Computed values

With DFT (r2SCAN), we obtain for BaSrPBr (R3m) an elastic constant C33 of 44.75 GPa, an elastic constant C44 of 18.37 GPa, a Poisson's ratio (Voigt–Reuss–Hill average) of 0.252, a longitudinal sound velocity vl (polycrystalline) of 3.709 km s⁻¹, a polycrystalline shear wave velocity of 2.135 km s⁻¹ and a Debye characteristic temperature from elastic data of 216.4 K.
Calculations on SnZn₂PbSe₄ (No. 47) with PET-OMat-S (machine-learned potential) yield a lowest optical phonon frequency at Γ (imaginary shown as negative) of -89.48 cm⁻¹.
Calculations on SiCl₄ (silicon tetrachloride) (No. 217) with HSE06+D3 yield a theoretical Eg of 7.23 eV.
Calculations on C₂₁H₁₂OS₂ (No. 13) with r2SCAN+D3(BJ) yield a lowest optical phonon frequency at Γ (imaginary shown as negative) of 30.11 cm⁻¹.
Calculations on Al₄CuMn₃ (No. 47) (-2.4% isotropic strain within the (001) plane) with MS-B86bl yield a density of electronic states g(E) within roughly 0.2 eV on either side of the Fermi level of 0.646 states/eV per atom, a spin polarisation in the vicinity of the Fermi level of -34.81 % and a largest local magnetic moment (spin contribution) of 2.084 μB.
With DFT (r2SCAN), we obtain for Mg₃P₂O₈ (No. 64) an average volume per atom of 9.8 Å³ per atom. Experiment gives Mg3P2O8 (P21/c) a volume of 10.99 Å³/atom (diffraction).
With DFT-PBEsol, we obtain for UCa₂P₂O₁₀ (No. 12) a theoretical Eg of 2.04 eV.
Calculations on PbGe₃Se₂Te₂ (No. 42) with hybrid DFT (HSE06) yield a theoretical minimum direct band gap of 0.732 eV and a hole effective mass (harmonic mean over directions) of 0.153 m₀.